{"compound": "chalcopyrite silver indium telluride", "method": "DFT-PBEsol", "volume [Å³/atom]": 33.0, "expt.": "volume 33.02 Å³/atom (diffraction)"}
{"compound": "Cd2HgZnS4", "space_group": "Pm, monoclinic", "system": "-3% equibiaxial strain in (001)", "method": "SevenNet-l3i5+D3(BJ) (machine-learned potential)", "volume [Å³/atom]": 23.3}
{"compound": "B2 strontium sulfide", "system": "pressure: 3 GPa", "method": "DFT-PBEsol", "volume [Å³/atom]": 22.3, "expt.": "SrS (Fm-3m) at ambient pressure: volume 27.14 Å³/atom (diffraction)"}
{"compound": "β-magnesium pyrovanadate", "system": "-1.5% equibiaxial strain in (001)", "method": "DFT-PBEsol", "volume [Å³/atom]": 11.9, "expt.": "unstrained Mg2V2O7 (P-1): volume 12.13 Å³/atom (diffraction)"}
{"compound": "ordered Ta0.25Nb0.75P2", "space_group": "P1, triclinic", "system": "+3.6% equibiaxial strain in (001)", "method": "GAM", "remark": "doubtful: it relaxed to a cell whose proportions differ from the given one's by over 8%", "volume [Å³/atom]": 15.5}
{"compound": "yttrium titanium tantalate (YTiTaO6)", "space_group": "P42nm, tetragonal", "method": "SOGGA", "volume [Å³/atom]": 12.0}
{"compound": "phi-AgIn2", "space_group": "I4/mcm, tetragonal", "system": "[001] axis strained uniaxially by +0.75%", "method": "DFT-PBEsol", "volume [Å³/atom]": 21.7, "expt.": "unstrained AgIn2 (I4/mcm): volume 22.17 Å³/atom (diffraction)"}
{"compound": "InAl2Ga2Sb5", "space_group": "P1, triclinic", "method": "hybrid DFT (HSE06)", "volume [Å³/atom]": 30.2}